## Ca2AlTaO6 (space group P21/c)
BLYP results
lattice constant a: 5.440 Å
lattice constant b: 5.521 Å
lattice constant c: 9.442 Å
cell angle β: 125.04 degrees

## orthopyroxene-type manganese metagermanate
RPBE results
lattice constant a: 5.624 Å
lattice constant b: 19.757 Å
lattice constant c: 9.644 Å
measured: a = 5.477, b = 19.267, c = 9.248 Å (diffraction, on the paper's own axes)